DFT results

Compound  Space group  Case  Method  Remark  Result  observed
3C-elemental silver  -  -  DFT-LDA  -  DOS within ~0.2 eV of EF 0.255 states/eV per atom; average Fermi velocity 14.39 10⁵ m/s; Drude plasma energy ħω_p averaged over directions 9.365 eV; direction-averaged ρλ 8.161 10⁻¹⁶ Ω m²  plasma energy 9.01 eV (Drude fit by eye to infrared optical constants)
Fr2BaSrF6  Fm-3m  -2% biaxial strain in the (111) plane  PET-MAD-S 1.6 (machine-learned potential)  -  mean atomic volume 24.0 Å3/atom  -
HfFe₅  F4̄3m  -  r²SCAN  -  mean atomic volume 13.3 Å3/atom  -
In4NP3  R3m  +2% biaxial strain in the (0001) plane  r²SCAN  -  mean atomic volume 23.7 Å3/atom  -
Ba₂ZnH₆  P3̄m1  +2.4% biaxial strain in the (0001) plane  r2SCAN+D4  without LO-TO splitting  highest-frequency Γ mode without LO–TO splitting 1208 1/cm  -
In₄TeSe₂S  Cm  -4.5% biaxial strain in the (100) plane  rVV10  -  elastic strain energy 29.36 meV per atom; half-trace of the in-plane stress tensor (compression negative) -3.575 GPa  -
Hf3ZrCN3  Pmmm  -  PET-OMAD-S (machine-learned potential)  without LO-TO splitting  highest-frequency Γ mode without LO–TO splitting 614 1/cm  -
SRO  I4/mcm  +2% uniaxial strain along [001], other dimensions held  HSE  -  DOS within ~0.2 eV of EF 0.168 states/eV per atom; spin polarization around the Fermi energy -99.70 %; maximum spin magnetic moment on a single atom 1.260 Bohr magnetons; elastic strain energy 4.576 meV per atom; σ_uniaxial (tensile > 0) 6.051 GPa  unstrained SrRuO3 (perovskite, Pnma): ordered moment 1.4 μB (for Ru, neutron diffraction)
Pd₂CuZn₆  P6̄2m  -  r2SCAN+SOC  -  DOS within ~0.2 eV of EF 0.246 states/eV per atom  -
BaAsH  R3m  -  DFT-LDA  -  ΔEf -0.78 eV atom⁻¹  -
Lu₂CCl₂  R3̄m  -  r2SCAN+D3(BJ)  -  wavenumber of the lowest-lying optical phonon at the Brillouin zone centre (negative if imaginary) 92.12 1/cm  -
ZrNi₂Si₂  I4/mmm  -  DFT-LDA  -  mean atomic volume 13.2 Å3/atom  volume 13.61 Å³/atom (diffraction)
Ni₂C  Pnnm  -  r²SCAN  -  D_calc 7.673 g/cm3; mean nearest-neighbour distance 1.902 Å; cell length a 4.107 Å; lattice parameter b 4.701 Å; c-axis lattice parameter 2.901 Å; mean Ni-site bond distance (CN = 3) 1.904 Å  -
Ca₂PtAu₃  R3̄m  -  r2SCAN-L  -  mean atomic volume 20.9 Å3/atom  -
HfTeHBr  Cm  -  r2SCAN+rVV10  -  mean atomic volume 20.8 Å3/atom  -
TaCuNi  P6₃/mmc  on the lattice of TaIrNi  LAK  -  total magnetic moment per atom 0.00 μB/atom  -